The (110) surface of VRuCoGa (space group P4mm) (6.3 Å film) was studied in rev-vdW-DF2 (remark: doubtful: it includes the strain energy of another functional's geometry), where its surface energy equals 1.99 J/m^2. a (001)-oriented calcium metagermanate perovskite surface (space group Pnma, no. 62) (10.5 Å thick) was studied in LDA, where its ionization energy equals 6.46 eV. The neutral He_i defect in Hf6InN (space group R-3, no. 148) (32 atoms per supercell) was studied in optB86b-vdW, where its mean density of states in a window of roughly ±0.4 eV centred on E_F equals 0.775 states/eV per atom. The neutral Mg_Sc defect (site 1 of 2) in Mg3Sc2SiO8 (space group Cm, no. 8) (28 atoms per supercell) was studied in r2SCAN, where its calculated largest spacing between adjacent energy levels near the Fermi level equals 4.297 eV and its calculated energy separation between the highest filled and lowest empty states equals 0.102 eV. Within r2SCAN, Ba2SiTe4 (space group Ama2, no. 40) is found to have an electron effective mass of 0.41 m₀. Within HSE06, the Ti_Ga defect in wurtzite gallium(III) arsenide (1 out of 24) is found to have a calculated energy separation between the highest filled and lowest empty states of 1.542 eV, a M_tot per cell of 1 μB and a highest spin magnetic moment among all atomic sites of 0.867 μB. The Ag_Pt defect (site 4 of 4) in Ti4Pt4Ge3Si (space group R3m, no. 160) (1 out of 12) was studied in PBEsol, where its M_tot per cell equals 0.970 μB and its highest spin magnetic moment among all atomic sites equals 0.134 μB. a (110)-oriented AuAg5 surface (space group P4/mmm, no. 123) (4.1 Å thick) was studied in TM (remark: doubtful: it includes the strain energy of another functional's geometry), where its surface energy equals 1.34 J/m^2. a (001)-oriented Pu2Pt surface (space group Pnma, no. 62) (4.6 Å thick) was studied in PBEsol, where its mean density of states in a window of roughly ±0.2 eV centred on E_F equals 6.265 states/eV per atom, its spin polarisation in the vicinity of the Fermi level equals 90.92 % and its highest spin magnetic moment among all atomic sites equals 5.007 μB. Y4Hf3 (space group I4/mmm, no. 139) was studied in MS0, where its volume equals 27.4 A^3/atom. Experimentally, SnS (orthorhombic (GeS-type, Pnma)) has an ionisation energy of 4.87 eV ((100) face, XPS secondary cut-off). Within PBEsol, the (100) surface plane of SnS (tin(II) sulfide) (space group I4/m, no. 87) (11.1 Å thick) is found to have an ionization energy of 5.17 eV. Within r2SCAN+D3(BJ)-ATM, the S_Te defect (site 1 of 4) in Cd6HgSe3Te4 (space group Imm2, no. 44) (1 out of 8) (remark: doubtful: it includes the strain energy of another functional's geometry) is found to have a substitution energy of -0.58 eV. Within r2SCAN, the Zn_Cu defect in TiCu2Ga (space group Fm-3m, no. 225) (1 out of 16) is found to have a mean density of states in a window of roughly ±0.4 eV centred on E_F of 0.419 states/eV per atom. The Co_Fe defect in FeB (iron monoboride) (space group Cmcm, no. 63) (1 out of 12) was studied in LDA (remark: doubtful: the result may owe much to the strain of another method's geometry), where its M_tot per cell equals 18.11 μB and its highest spin magnetic moment among all atomic sites equals 1.755 μB. In the lab, bulk Zr (hexagonal, P63/mmc) shows a band gap of 0 eV (a metal, no gap). Within HSE06, the (110) surface of Zr (space group Fm-3m) (11.0 Å film) is found to have a calculated energy band gap of 0.00 eV. Within r2SCAN, MoCo8 (space group I4/mmm, no. 139) is found to have a cell parameter a of 7.562 Å and a c of 3.568 Å. Within rev-vdW-DF2, HfZr2S5Te (space group P1, no. 1) is found to have a ΔE_f of -1.56 eV/atom. Within PBEsol, the Sb_Se defect (3-fold site) in V2Se3 (space group P21/m, no. 11) (1 out of 18) is found to have a mean density of states in a window of roughly ±0.4 eV centred on E_F of 0.729 states/eV per atom. The neutral v_Si defect (site 1 of 3) in Zr2RhPt3Si4 (space group P-4m2, no. 115) (40 atoms per supercell) was studied in r2SCAN, where its average outward displacement of the defect's nearest neighbors equals -0.017 Å and its largest host-atom relaxation distance equals 0.064 Å. Within HSE06, TaNb2Ru3GeSi2 (space group Amm2, no. 38) (remark: doubtful: it includes the strain energy of another functional's geometry) is found to have a mixing enthalpy with respect to P-62m Ta3Ru3GeSi2 and P-62m Nb3Ru3GeSi2 of -0.984 meV per atom. Within r2SCAN, a (110)-oriented MnCo2Al3 surface (space group P4/mmm, no. 123) (4.0 Å thick) (remark: doubtful) is found to have a work function φ of 4.47 eV. Within PBEsol, Ir3Sn4 (space group R-3m, no. 166) is found to have a bulk modulus B of 151 GPa. a (10-10)-oriented Cu2FeAlO4 surface (space group P-3m1, no. 164) (9.8 Å thick) was studied in r2SCAN, where its net magnetization equals 0.62 Bohr magnetons per atom. Within HSE06, BaTiS4 (space group C2/c, no. 15) is found to have a volume of 27.9 A^3/atom. Within r2SCAN, the (10-10) surface of TiRhAs (space group P-62m) (22.3 Å film) is found to have a mean density of states in a window of roughly ±0.2 eV centred on E_F of 0.617 states/eV per atom. A neutral Sc vacancy (6-fold site) in CsSc3Cu2Te6 (space group C2/m) (36-atom cell) was studied in LDA, where its calculated largest spacing between adjacent energy levels near the Fermi level equals 0.272 eV and its calculated energy separation between the highest filled and lowest empty states equals 0.000 eV. Within r2SCAN+D3(BJ), the Ga_In defect (site 1 of 4) in In2SeS (space group P63mc, no. 186) (1 out of 24) is found to have a substitution energy of -0.01 eV. Within HSE06, a (010) film of Ni5Al (thickness ≈ 11 Å, indexed as {110} in the underlying cubic cell, Co substituted for the outermost Ni) is found to have a net magnetization of 0.76 Bohr magnetons per atom. Within WC, HfSnSe2Te2 (space group C2/m, no. 12) is found to have a calculated energy band gap of 0.00 eV. Within LAK, a neutral Ca vacancy in Ca3NTe (space group Pm-3m) (40-atom cell) is found to have a mean density of states in a window of roughly ±0.4 eV centred on E_F of 0.276 states/eV per atom. Y3Sc2 (space group C2/c) was studied in PBEsol, where its volume equals 28.1 A^3/atom. The Si_As defect (site 5 of 5) in In6AlP2As5 (space group R3m, no. 160) (20% Si-doped) was studied in r2SCAN, where its cell parameter a equals 4.231 Å, its c equals 72.92 Å, its mean dopant-site bond length (CN = 4) equals 2.561 Å and its relative change in volume per atom equals 0.220 %.